Hf3TiTe8 (hafnium titanium telluride) in P2/m, No. 10, under biaxial strain of +1.5% in the (001) plane, other dimensions fixed | PBE+D3(BJ) | calculated band-gap energy 0.0 eV
Sb4AlGaN3P3 in P3m1, No. 156 | PBEsol+D3(BJ) | calculated band-gap energy 0.0 eV
La2ScLuO6 (lanthanum scandium lutetium oxide) in Pm, No. 6 | r2SCANh | calculated band-gap energy 4.7 eV
CoGe in P213, on the lattice of CoSi | DFT (PBEsol) | calculated band-gap energy 0.0 eV
MoReS2Se2 in Cm, No. 8 | optB88-vdW | calculated band-gap energy 0.0 eV
Hf-V-Ga compound HfVGa4 in Pmmm, No. 47 | DFT (PBE) | calculated band-gap energy 0.0 eV
InGa3P4 (indium gallium phosphide) in R3m, No. 160 | GW (G₀W₀@PBE) | calculated band-gap energy 1.9 eV
Ag4CuAl5 in P-6m2 | DFT-LDA | calculated band-gap energy 0.0 eV
zinc metavanadate in C2/m, No. 12, +2.4% biaxial strain parallel to (100) | DFT (PBEsol) (remark: doubtful: this method may have relaxed the cell to another structure than the given one) | calculated band-gap energy 2.3 eV; vs experiment: ZnV2O6 (C2): optical gap = 2.09 eV (from a Tauc plot for an indirect gap, at an unstated temperature, by diffuse reflectance, on a powder)
NaLiSO in P3m1, No. 156 | hybrid DFT (HSE06) | calculated band-gap energy 1.5 eV
AlGe2TaO6 in Fm-3m, No. 225, at p = 6 GPa | PBE0@PBE | calculated band-gap energy 3.8 eV
LaTiAl2O6 (lanthanum titanium aluminum oxide) in I-42m, No. 121, at p = 1.5 GPa | optB86b-vdW+U | calculated band-gap energy 2.2 eV
In2SeS, sheet, +2.4% biaxial strain in its plane | DFT (PBE) | calculated band-gap energy 1.1 eV
CaCuAlSb2 in P3m1, -0.75% biaxial strain in the (0001) plane | DFT (PBEsol) | calculated band-gap energy 0.0 eV
Y2ScAlO6 (yttrium scandium aluminum oxide) in P-6m2, No. 187, at p = 1.5 GPa | DFT (PBEsol) | calculated band-gap energy 3.1 eV
Sn3GeO8 in Pmmm, No. 47 | DFT (PBEsol) | calculated band-gap energy 0.7 eV
SnCd2SeTe2 in P-3m1, No. 164 | DFT-LDA | calculated band-gap energy 0.0 eV
diamond cubic lead | LAK | calculated band-gap energy 0.0 eV; vs experiment: Pb (Fm-3m): band gap = 0 eV (a metal, no gap)
LuScSi2O7 in C2, No. 5 | DFT (PBE) | calculated band-gap energy 4.6 eV
SnCSi14 in P-42m, No. 111 | vdW-DF-C09 (remark: doubtful: the gap is so narrow that the bands may be crossed or inverted) | calculated band-gap energy 0.1 eV
NaTlH4N2 in Pm, No. 6, at p = 3 GPa | HSE06@PBE | calculated band-gap energy 1.8 eV
marcasite-type ruthenium diantimonide, +1.5% biaxial strain parallel to (100) | DFT-LDA (remark: doubtful: the gap is so narrow that the bands may be crossed or inverted) | calculated band-gap energy 0.0 eV; vs experiment: unstrained RuSb2 (marcasite, Pnnm): band gap = 0.29 eV (single crystal, electrical resistivity)
CaY in Pm-3m | DFT (PBEsol) | calculated band-gap energy 0.0 eV
tetragonal hafnium oxide | HSEsol | calculated band-gap energy 6.2 eV; vs experiment: HfO2 (phase not stated): band gap = 5.68 eV (approximate value)
Hg3Zn5S8 (mercury zinc sulfide) in P3m1, No. 156, +1% biaxial strain parallel to (0001) | AM05 | calculated band-gap energy 0.7 eV
lead metasilicate in Pm-3m, No. 221, +1.6% biaxial strain parallel to (111) | PBE+SOC | calculated band-gap energy 0.9 eV
β-LiAg in Pm-3m, No. 221, +1% strain applied along the [110] axis | DFT (PBEsol) | calculated band-gap energy 0.0 eV
CaMnSe3 (calcium manganese selenide) in I4/m, No. 87 | DFT (PBE) (remark: not the ground state) | calculated band-gap energy 0.0 eV
Ni-Ag compound NiAg9 in P-6m2, No. 187 | LAK | calculated band-gap energy 0.0 eV
Li2SnMoO6 (lithium tin molybdenum oxide) in R3, No. 146 | HSE06@PBE | calculated band-gap energy 3.8 eV
Mo-Al compound MoAl in Cmmm, No. 65, +3% strain applied along the [100] axis | DFT (PBEsol) | calculated band-gap energy 0.0 eV
La5Sb3 (lanthanum antimonide) in P6_3/mcm, No. 193, in the La5Pb3 lattice | RPBE | calculated band-gap energy 0.0 eV